compound  symmetry  case  observed  theory  result
Ba3LaO4  C2/m  -  -  DFT-r2SCAN  elongation ratio of the Wulff shape 1.02; Wulff shape flatness 1.09; dominant facet family's share of the equilibrium crystal shape (ECS) area 27 %; mean specific surface energy of the Wulff polyhedron 0.432 J/m²; formation energy E_f of 5 nm NPs -2.788 eV/atom; sphericity (Wulff construction) 0.90
spiroffite-type Co2Te3O8  -  -  -  r²SCAN+U  modulus of rigidity (G) 29 GPa; Young's modulus (Y) 74 GPa
monoclinic Ga2Te5(001) slab  C2/m  -  -  r²SCAN+rVV10  ionization potential 5.07 eV
rhombohedral BiAl(BO3)2  R-3  -  -  r²SCAN+rVV10  ΔH_f -2.54 eV/atom
wurtzite-stannite Cu2CdGeS4  -  gap: HSE06, wavelength: 589, thickness: 500  -  r²SCAN with independent particles and HSE06's gap  polarization-dependent absorption edge shift 0.14 eV; linear absorption coefficient at a wavelength of 589 nm 4.02 per μm; photovoltaic efficiency limit for an absorber thickness of 500 nm 25.4 %; IPA optical dielectric constant 6.69
Heusler ScPd2Al  Fm-3m  neutral Pd vacancy  -  r²SCAN with the RPA's correction  RPA-corrected E_f(V_Pd) 1.69 eV
monoclinic KNaTiO3  C2/c  -  -  DFT-r2SCAN  modulus of rigidity (G) 30 GPa; Young's modulus (Y) 79 GPa
monoclinic CsBiSiS4  P2_1/c  -  -  DD-r²SCANH with spin-orbit coupling  DD-r²SCANH direct–fundamental gap difference E_g,dir − E_g 0.04 eV
orthorhombic Mg2GeSiN4  Pmn2_1  -  -  r²SCAN+rVV10  ΔH_f -1.05 eV/atom
monoclinic GaRuO4  P2_1/c  neutral O vacancy  -  r²SCAN with the RPA's correction  RPA-corrected E_f(V_O) 1.83 eV
monoclinic Ba3Bi2Se6  C2/m  -  -  DFT-r2SCAN  density 5.87 g/cm^3; E_compound − E_competing phases 46 meV per atom; crystal binding energy relative to isolated atoms 3.82 eV/atom
Mg5SeS4  I4/mmm  -  -  r²SCAN+rVV10  computed E_g 3.19 eV
Cu3TaTe4  I-42m  (100) surface  -  r²SCAN+rVV10  surface formation energy 0.21 J/m²
tetragonal PaC2(110) slab  I4/mmm  -  -  DFT-r2SCAN  surface formation energy 1.25 J/m²
cubic Mg6SiO8  Fm-3m  -  -  DD-r²SCANH  computed E_g 8.95 eV
monoclinic Ag2CdSnSe3S  Cm  -  -  DFT-r2SCAN  density 5.49 g/cm^3; E_compound − E_competing phases 3 meV per atom; crystal binding energy relative to isolated atoms 2.99 eV/atom
tetragonal AuInTe2(110) slab  I-42d  -  -  r²SCAN+rVV10  surface formation energy 0.32 J/m²
orthorhombic CuPdO2  Pmna  -  -  DFT-r2SCAN  ΔH_f -0.71 eV/atom
alpha-TeO2  P41212  -  volume 14.70 Å³/atom (diffraction)  r²SCAN+U+rVV10  volume 14.6 Å3/atom
monoclinic Ag2CdSiSe3S(11-2) slab  Cm  -  -  r²SCAN+rVV10  surface formation energy 0.49 J/m²
PtSnTe  Pca21  neutral Pt vacancy, Pt-rich  -  DFT-r2SCAN  defect formation enthalpy ΔH_f 3.02 eV
tetragonal ZrVSi  I4/mmm  -  -  DFT-r2SCAN  density 5.73 g/cm^3; E_compound − E_competing phases 13 meV per atom; crystal binding energy relative to isolated atoms 5.81 eV/atom; total density of states (TDOS) at E_F 0.42 per eV per atom
orthorhombic Fe5NiGa6  Cmmm  -  -  DFT-r2SCAN  modulus of rigidity (G) 66 GPa; Young's modulus (Y) 170 GPa
hexagonal La2Si3O9  P6_3/m  -  -  an estimate of Ce³⁺'s light (PBEsol ΔSCF and a learned potential's force constants)  predicted Stokes shift ΔS of the Ce³⁺ activator 0.44 eV; estimated FWHM of each of the two Ce³⁺ emission bands at room temperature 289 meV